compound  symmetry  system  functional  remark  result  measured
IrRu2Ti3  I4/mmm  (001) biaxial strain, ε = +2.4%  PBEsol  -  volume 15 Å³ per atom  -
Ga2NSn2Y2  I4/mmm  -  TPSS  doubtful: it includes the strain energy of another functional's geometry  energy of formation -0.5 eV per atom  -
Al2BaBi2O7  R32  -  TPSS  -  mean electron mass 0.86 electron masses  -
parkerite-type Bi2Pd3Se2  -  +1.5% uniaxial deformation along [001], cell otherwise fixed  PBEsol  -  density of states within about 0.4 eV of the Fermi level 0.340 states/eV per atom; energy relative to the unstrained cell 1.223 meV/atom; uniaxial stress, positive in tension 1.296 GPa  -
Cu2Ni6Zn  Fmmm  -  r2SCAN  -  energy of formation 0.0 eV per atom  -
Si2C3  Imm2  -  rev-vdW-DF2  -  volume 10 Å³ per atom  -
C20H10N2  P-1  under 6 GPa pressure  r²SCAN+D3(BJ)  -  volume 8 Å³ per atom  C20H10N2 (P-1) at ambient pressure: volume = 10.24 Å³/atom (100 K, diffraction)
F6MgMnRb2  Fm-3m  antiferromagnetic order between adjacent (111) planes  r²SCAN-L  -  largest spin moment on one atom 4.608 μB  -
Mn3Fe2Co  Cm  -  BEEF-vdW  -  net moment 1.6 μB per atom  -
Cd3Hg2Se5  Imm2  -  r2SCAN  -  density 6.441 g/cm³; mean distance to the nearest neighbour 2.662 Å; lattice constant a 4.361 Å; lattice constant b 21.76 Å; lattice constant c 6.158 Å; mean distance from the Se site to its 4 nearest neighbours 2.667 Å  -
Se8Sn2TiW  C2/m  -  r2SCAN  -  volume 26 Å³ per atom  -
RhCo2  Fd-3m  -  MACE-MPA-0 (machine-learned potential)  -  lowest optical phonon at the zone centre (negative if imaginary) 66.06 cm⁻¹  -
Br3CsPb  P4/mbm  uniaxial strain ε = -3% along [001]  r2SCAN  -  hole mass (harmonic mean over directions) 0.211 m_e; energy relative to the unstrained cell 5.428 meV/atom; uniaxial stress, positive in tension -1.453 GPa  unstrained Br3CsPb (Pnma): hole mass = 0.26 m_e (angle-resolved photoelectron spectroscopy)
CCuN  P6mm  constrained to the AuCN lattice  HSE06+D3  -  mean distance to the nearest neighbour 1.427 Å; mean distance from the Cu site to its 2 nearest neighbours 1.952 Å  -
C20H12F2N4O4  C2/c  -  TM  -  calculated smallest direct gap 1.553 eV  -
Mo3S4Te2  P3m1  (0001) biaxial strain, ε = -3%  rev-vdW-DF2  -  volume 20 Å³ per atom  -